CdHg$_{3}$Zn$_{2}$S$_{6}$ (space group Cm) / DFT-LDA / computed largest E$_{g}$ near the Fermi energy 0.385 eV / computed gap between the highest occupied and lowest unoccupied levels 0.385 eV
TiBrI$_{2}$ (space group Amm2), tin atom occupying a titanium lattice site, on 1 of 8 sublattice sites / HLE16 / computed largest E$_{g}$ near the Fermi energy 0.348 eV / computed gap between the highest occupied and lowest unoccupied levels 0.348 eV
ordered Ge$_{0.125}$Si$_{0.875}$ (space group Cm) / DFT (PBEsol) / computed largest E$_{g}$ near the Fermi energy 0.442 eV / computed gap between the highest occupied and lowest unoccupied levels 0.442 eV
Cd$_{6}$S$_{2}$Se$_{3}$Te (space group P31m), neutral tellurium antisite on the selenium site, simulation box of 36 atoms / r2SCAN+D3(BJ)-ATM / computed largest E$_{g}$ near the Fermi energy 1.299 eV / computed gap between the highest occupied and lowest unoccupied levels 1.299 eV
NiAs-type BaO (space group P6$_{3}$/mmc), lutetium atom occupying a barium lattice site, x_Lu = 12.5% / vdW-DF-cx (remark: doubtful) / computed largest E$_{g}$ near the Fermi energy 2.411 eV [observed: undoped BaO (phase not stated): band gap 3.98 eV (2 K, direct, at X)]
ordered GaP$_{0.5}$As$_{0.5}$ (space group P1), germanium atom occupying a gallium lattice site (site 3 of 4), +2% biaxial strain in the (010) plane (cubic {110}), 1 in 16 substituted / PBEsol+D3 / computed largest E$_{g}$ near the Fermi energy 0.530 eV / computed gap between the highest occupied and lowest unoccupied levels 0.000 eV [observed: undoped GaP0.5As0.5 (alloy, F-43m): band gap 2.0 eV (300 K)]
PbBPO$_{5}$ (space group P3$_{1}$21), neutral native oxygen interstitial, simulation box of 24 atoms / DD-r2SCANH / computed largest E$_{g}$ near the Fermi energy 6.987 eV / computed gap between the highest occupied and lowest unoccupied levels 6.987 eV
CsLaIn$_{2}$I$_{6}$ (space group R3), cadmium atom occupying an indium lattice site (site 1 of 2), x_Cd = 12.5% / N12-SX / computed largest E$_{g}$ near the Fermi energy 1.358 eV / computed gap between the highest occupied and lowest unoccupied levels 0.571 eV / total spin magnetic moment of the cell 1 μB / maximum local spin moment 0.319 μB
Ba$_{2}$Zn$_{2}$PAsO (space group Cm) / B1WC / computed largest E$_{g}$ near the Fermi energy 1.664 eV / computed gap between the highest occupied and lowest unoccupied levels 1.664 eV
SnGe10Si (space group P3m1), neutral Ge-on-Sn antisite, 48-atom cell / hybrid DFT (HSE06) / computed largest E$_{g}$ near the Fermi energy 0.267 eV / computed gap between the highest occupied and lowest unoccupied levels 0.267 eV
Mg$_{2}$FeTaO$_{6}$ (space group R3), neutral oxygen vacancy (site 1 of 2), simulation box of 40 atoms / DFT (r2SCAN) (remark: not the ground state) / computed largest E$_{g}$ near the Fermi energy 0.802 eV / computed gap between the highest occupied and lowest unoccupied levels 0.000 eV
Ge3N4 (space group I41/amd) / DD-r2SCANH / computed largest E$_{g}$ near the Fermi energy 3.698 eV / computed gap between the highest occupied and lowest unoccupied levels 3.698 eV
ordered MgSiP$_{1.5}$As$_{0.5}$ (space group C2), antimony atom occupying a phosphorus lattice site (site 2 of 2), on 1 of 12 sublattice sites / hybrid DFT (HSE06) / computed largest E$_{g}$ near the Fermi energy 1.813 eV / computed gap between the highest occupied and lowest unoccupied levels 1.813 eV
TlMnAsI$_{6}$ (space group P312) / DFT (PBEsol) / computed largest E$_{g}$ near the Fermi energy 1.089 eV / computed gap between the highest occupied and lowest unoccupied levels 1.089 eV
Ag$_{3}$PS$_{4}$ (space group Pmn2$_{1}$) / DFT (r2SCAN) / computed largest E$_{g}$ near the Fermi energy 1.522 eV / computed gap between the highest occupied and lowest unoccupied levels 1.522 eV [observed: optical gap 2.43 eV (at room temperature, by diffuse reflectance)]
cubic perovskite BaSnO$_{3}$, ruthenium atom occupying a tin lattice site, on 1 of 8 sublattice sites / DFT (r2SCAN) (remark: doubtful: the run may have ended in a false, metastable or unconverged electronic or spin state) / computed largest E$_{g}$ near the Fermi energy 1.218 eV / computed gap between the highest occupied and lowest unoccupied levels 0.000 eV [observed: undoped BaSnO3 (cubic perovskite, Pm-3m): band gap 2.95 eV (single crystal, optical transmission)]